Computed values

Ti<sub>3</sub>C<sub>2</sub>N (Immm, #71)
functional: DFT (r2SCAN)
shear modulus: 214 GPa
Young's modulus E: 511 GPa

Sn<sub>2</sub>Nb<sub>2</sub>O<sub>7</sub> (P1, #1)
functional: r2SCAN+rVV10
shear modulus: 39 GPa
Young's modulus E: 98 GPa

Ta2Te2O11 (Imm2)
functional: DFT (r2SCAN)
shear modulus: 55 GPa
Young's modulus E: 141 GPa

MgGa<sub>2</sub>I<sub>8</sub> (C2/m, #12)
functional: r2SCAN+rVV10
shear modulus: 6 GPa
Young's modulus E: 15 GPa

ZrGaAl (Cmmm, #65)
functional: DFT (r2SCAN)
shear modulus: 75 GPa
Young's modulus E: 183 GPa

VRe<sub>4</sub>B<sub>3</sub> (I4/mcm, #140)
functional: DFT-PBEsol
shear modulus: 126 GPa
Young's modulus E: 338 GPa

Mg<sub>2</sub>CoGa (P6<sub>3</sub>/mmc, #194)
functional: r2SCAN+rVV10
shear modulus: 42 GPa
Young's modulus E: 104 GPa

Li<sub>2</sub>CrO<sub>4</sub> (R-3, #148)
functional: DFT (r2SCAN)
shear modulus: 18 GPa
Young's modulus E: 47 GPa

Hf<sub>12</sub>O<sub>23</sub> (P1, #1)
functional: DFT (r2SCAN)
shear modulus: 45 GPa
Young's modulus E: 125 GPa

LiTbSe<sub>2</sub> (R-3m, #166)
functional: DFT (r2SCAN)
shear modulus: 27 GPa
Young's modulus E: 66 GPa

Y<sub>3</sub>RuTe<sub>2</sub> (C2/m, #12)
functional: DFT (r2SCAN)
shear modulus: 31 GPa
Young's modulus E: 81 GPa

Rb<sub>6</sub>Fe<sub>6</sub>SnSi<sub>17</sub>O<sub>48</sub> (P1, #1)
functional: r2SCAN+U
shear modulus: 21 GPa
Young's modulus E: 54 GPa

AlNbTe<sub>2</sub>I<sub>5</sub> (C2/m, #12)
functional: r2SCAN+rVV10
shear modulus: 7 GPa
Young's modulus E: 18 GPa

MnFe<sub>2</sub>GaO<sub>6</sub> (P-1, #2)
functional: r2SCAN+U
shear modulus: 86 GPa
Young's modulus E: 228 GPa

Ag<sub>6</sub>BiO<sub>8</sub> (Fm-3m, #225)
functional: r2SCAN+rVV10
shear modulus: 22 GPa
Young's modulus E: 62 GPa

MgNi<sub>3</sub>In<sub>2</sub> (P-3m1, #164)
functional: DFT (r2SCAN)
shear modulus: 46 GPa
Young's modulus E: 123 GPa

ScHfN<sub>2</sub> (I4<sub>1</sub>/amd, #141)
functional: DFT (r2SCAN)
shear modulus: 190 GPa
Young's modulus E: 454 GPa

MgNiIr (Cmcm)
functional: DFT-PBEsol
shear modulus: 72 GPa
Young's modulus E: 190 GPa

KYSiS4 (P21)
functional: DFT (r2SCAN)
shear modulus: 16 GPa
Young's modulus E: 41 GPa

BeAl<sub>2</sub>O<sub>4</sub> (Fd-3m, #227)
functional: DFT-PBEsol
shear modulus: 156 GPa
Young's modulus E: 377 GPa
experiment: BeAl2O4 (chrysoberyl, Pnma): shear modulus = 160 GPa (single crystal, 298 K, isotropic average); BeAl2O4 (chrysoberyl, Pnma): Young's modulus = 470 GPa (single crystal, approximate value)

spinel Na<sub>2</sub>WO<sub>4</sub>
functional: r2SCAN+U
shear modulus: 34 GPa
Young's modulus E: 86 GPa

CuInSe<sub>2</sub> (C2/m, #12)
functional: r2SCAN+rVV10
shear modulus: 19 GPa
Young's modulus E: 51 GPa
experiment: CuInSe2 (I-42d): shear modulus = 21.81 GPa (polycrystal, 295 K, from pulse-echo speeds of sound); CuInSe2 (chalcopyrite, I-42d): Young's modulus = 68.8 GPa (ultrasound)

Rb<sub>2</sub>Ba<sub>4</sub>Mn<sub>5</sub>TeO<sub>18</sub> (R-3m, #166)
functional: r2SCAN+U
shear modulus: 60 GPa
Young's modulus E: 151 GPa

Tl<sub>2</sub>Se (P6<sub>3</sub>/mmc, #194)
functional: r2SCAN+rVV10
shear modulus: 7 GPa
Young's modulus E: 19 GPa

Ta<sub>48</sub>Ge<sub>15</sub>S (P1, #1)
functional: DFT (r2SCAN)
shear modulus: 82 GPa
Young's modulus E: 219 GPa

HfCo<sub>3</sub>B<sub>2</sub> (P6/mmm, #191)
functional: DFT (r2SCAN)
shear modulus: 176 GPa
Young's modulus E: 435 GPa

Ni<sub>6</sub>Zn<sub>2</sub>Ga<sub>3</sub>Al (P3m1, #156)
functional: DFT (r2SCAN)
shear modulus: 50 GPa
Young's modulus E: 137 GPa

Heusler Co<sub>2</sub>MnSb (Fm-3m, #225)
functional: DFT (r2SCAN)
shear modulus: 89 GPa
Young's modulus E: 230 GPa

B-phase VO<sub>2</sub>
functional: DFT (r2SCAN)
shear modulus: 65 GPa
Young's modulus E: 174 GPa

ilmenite-type CaPbO<sub>3</sub> (R-3, #148)
functional: DFT (r2SCAN)
shear modulus: 48 GPa
Young's modulus E: 127 GPa

Ac3GeTe2I (I4122)
functional: r2SCAN+rVV10
shear modulus: 18 GPa
Young's modulus E: 44 GPa

TlSe2 (I4/mcm)
functional: DFT (r2SCAN)
shear modulus: 6 GPa
Young's modulus E: 17 GPa